Simulation summary

DFT (LDA) gives α-Si3N4 (biaxial ε_∥ = +0.8%, (0001) plane) a calculated smallest valence-to-conduction band gap at the same k-point of 4.461 eV. As measured, unstrained Si3N4 (P31c) has an optical gap of 5.6 eV (powder, diffuse reflectance edge).
HSE06@PBE gives a sheet of BiGaSe2Te a calculated smallest valence-to-conduction band gap at the same k-point of 1.035 eV.
HSEsol predicts that TaCu3Te4 (P-43m) has a calculated smallest valence-to-conduction band gap at the same k-point of 2.285 eV.
HSE06+D3(BJ) gives GeSi3O8 (P3) (+1.6% [0001] uniaxial strain) a calculated smallest valence-to-conduction band gap at the same k-point of 6.625 eV.
mBJ gives Al2SiO5 (C2/c) a calculated smallest valence-to-conduction band gap at the same k-point of 7.538 eV. Experimentally, Al2SiO5 (Pnma) has a band gap of 9.1 eV (single crystal, XPS valence edge plus core-level electron energy loss onset).
HSE06@PBE gives Al3BAs4 (P-43m) a calculated smallest valence-to-conduction band gap at the same k-point of 1.785 eV.
DFT (r2SCAN) gives calcite CaCO3 (R-3c) (shear strain of +0.75% between the [1-100] and [0001] directions) a calculated smallest valence-to-conduction band gap at the same k-point of 5.815 eV.
PBE0 predicts that Ga4InP5 (R3m) (under 1.5 GPa) has a calculated smallest valence-to-conduction band gap at the same k-point of 2.778 eV.
DFT (r2SCAN) gives rutile (TiO2) (biaxial ε_∥ = -1%, (001) plane) a calculated smallest valence-to-conduction band gap at the same k-point of 2.252 eV. Experimentally, unstrained TiO2 (rutile, P42/mnm) has a smallest direct gap of 3.2 eV.
PBE0 gives Pb2TeS (R-3m) a calculated smallest valence-to-conduction band gap at the same k-point of 1.655 eV.
GW (G₀W₀@PBE) gives Ba2ZrTiO6 (P4mm) (+3% biaxial strain in the (001) plane) a calculated smallest valence-to-conduction band gap at the same k-point of 3.907 eV.
HSE06@PBE gives LiBiPb2O6 (R3) (-0.5% biaxial strain in the (0001) plane) a calculated smallest valence-to-conduction band gap at the same k-point of 2.128 eV.